DFT results

We ran MACE-MPA-0 (machine-learned potential) on Ta2CoIrGe2 in Pmc21 and found that its atomic volume is 14.8 Å3/atom.

We ran r2SCAN on BaMoAsO6 in P-31c and found that its atomic volume is 14.5 Å3/atom.

We ran PET-OMat-S (machine-learned potential) on CdSnSb2 in Pmm2 and found that its atomic volume is 36.3 Å3/atom.

We ran r2SCAN+D3(BJ) on CH6F6N3P in R-3m and found that its atomic volume is 9.0 Å3/atom. As measured, it has a volume of 9.95 Å³/atom (diffraction).

When LaScAg2Cd2Sb4 in P3m1 is calculated with PET-OMAD-S (machine-learned potential), the atomic volume is 25.9 Å3/atom.

We ran r2SCAN on ordered Mg0.4Cd0.6Se0.8Te0.2 in Imm2 and found that its atomic volume is 29.1 Å3/atom.

When B20 cobalt monogermanide in P2_13 (-1.2% biaxial strain in the (001) plane) is calculated with PET-OMat-S (machine-learned potential), the atomic volume is 12.3 Å3/atom.

We ran PET-OMat-S (machine-learned potential) on BaPd2S4 (barium palladium sulfide) in P2_1/m and found that its atomic volume is 23.0 Å3/atom.

When Ti2AlC MAX phase in P6_3/mmc (-1% uniaxial strain along [1-100]) is calculated with SevenNet-0 (machine-learned potential), the atomic volume is 13.9 Å3/atom.

We ran PBEsol on intermetallic Y2NiIn in P2_1/m and found that its atomic volume is 22.2 Å3/atom.

We ran EAM (force field) on Co4Pd3Ni in Immm and found that its atomic volume is 12.7 Å3/atom.

We ran GFN1-xTB (tight binding) on TaWMo2S8 (tantalum tungsten molybdenum sulfide) in Cm (-1.2% biaxial strain in the (100) plane) and found that its atomic volume is 16.8 Å3/atom.